DFT results

## Au2LiKS2 (space group Amm2), (010) facet, 14.7 Å film
HSE06@PBE results
remark: doubtful: the cells may differ in a second way, such as a distortion that only some of them made, so their differences needn't come from the stated change
electron affinity: 2.85 eV

## Ti7HfSi8 (space group Pm), neutral missing Si atom (site 7 of 8), 32-atom cell
PBE results
density of states within about 0.4 eV of the Fermi level: 0.533 states/eV per atom

## AlGa5N6 (space group Cm), neutral missing N atom (site 1 of 6), 36-atom cell
LDA results
remark: doubtful
net spin moment of the cell: 0.464 μB
largest spin moment on one atom: 0.137 μB

## CuCo (space group P-6m2)
SevenNet-0 (machine-learned potential) results
formation energy: 0.14 eV per atom

## PbSnHf2Si4O16 (space group Imm2)
PBEsol results
remark: doubtful: it includes the strain energy of another functional's geometry
energy of mixing from HfSnSi2O8 and HfPbSi2O8 in the Cmm2 structure: 2.015 meV/atom

## CdSnS3 (space group R32), Hf substituting for Sn, 1 in 6
PBE results
remark: doubtful
density of states within about 0.4 eV of the Fermi level: 0.025 states/eV per atom

## rucklidgeite (Bi2PbTe4) (space group R-3m), free-standing 2D crystal, 2 layers
HSEsol results
calculated smallest direct gap: 1.012 eV

## KSbS2 (space group C2/c)
r²SCAN+rVV10 results
calculated band gap: 1.76 eV
measured: band gap 1.67 eV (polycrystal, 300 K, database entry flagged as not calculated)

## HfSe2 (space group P-3m1), under -3% of biaxial strain in the (0001) plane
PBE+D3(BJ) results
lattice constant a: 3.604 Å
lattice constant c: 6.135 Å
measured: unstrained HfSe2 (1T, P-3m1): a = 3.74, c = 6.14 Å

## TiZrHfN3 (space group I4mm), neutral missing Ti atom, 30-atom cell
PBEsol results
mean outward shift of the defect site's first shell of neighbours: 0.099 Å
largest shift of a host atom: 0.128 Å

## NbTaN2 (space group P-6m2), (11-20) facet, 8.8 Å film
PBE results
remark: doubtful: it includes the strain energy of another functional's geometry
surface energy: 2.98 J/m²

## NiPtSi2 (space group Pmn21)
WC results
density of states within about 0.2 eV of the Fermi level: 0.258 states/eV per atom

## Ge11C (space group P3m1), neutral Ge vacancy (site 11 of 11), 36-atom cell, C-rich
r²SCAN results
remark: doubtful: it includes the strain energy of another functional's geometry
formation energy: 3.14 eV

## CdPd5As (space group P4/mmm), neutral interstitial Cd, 28-atom cell, from the pure elements
LDA results
remark: doubtful: it includes the strain energy of another functional's geometry
formation energy: -0.41 eV

## La4Sn3 (space group I-43d)
SCAN results
density of states within about 0.4 eV of the Fermi level: 0.557 states/eV per atom

## Sn3Ge2Si4C3 (space group Cm)
PBE results
formation energy: 0.46 eV per atom

## rutile-type WO2, N substituting for O, 25% N
PBEsol results
density of states within about 0.4 eV of the Fermi level: 0.427 states/eV per atom

## Cu2Sb-type AlMnGe, (100) facet, 9.6 Å film
rVV10 results
remark: doubtful: it includes the strain energy of another functional's geometry
surface energy: 1.47 J/m²

## LaSH (space group P4/nmm), (100) facet, 12.2 Å film
r²SCAN+SOC results
remark: doubtful: it includes the strain energy of another functional's geometry
surface energy: 1.03 J/m²

## Al2O3 (space group R-3), (11-20) surface, 7.2 Å film
HSE06@PBE results
electron affinity: 3.33 eV
measured: Al2O3 (phase not stated): electron affinity 1.92 eV

## AlNiNa2F7 (space group Imma)
optB88-vdW results
magnetic moment: 0.18 μB per atom
measured: saturation moment per atom 0.00755 μB (spontaneous moment, extrapolated to 0 K, magnetisation)

## VRhSn2Te6, free-standing 2D crystal
PBE results
magnetic moment: 0.20 μB per atom

## gamma-GaSe (space group R3m), free-standing 2D crystal, 2 layers
HSE06+D4 results
ionization energy: 5.97 eV
measured: GaSe (phase not stated): ionisation energy 5.4 eV

## NbCrO4 (space group I41md)
PBE+rVV10L+U results
magnetic moment: 0.50 μB per atom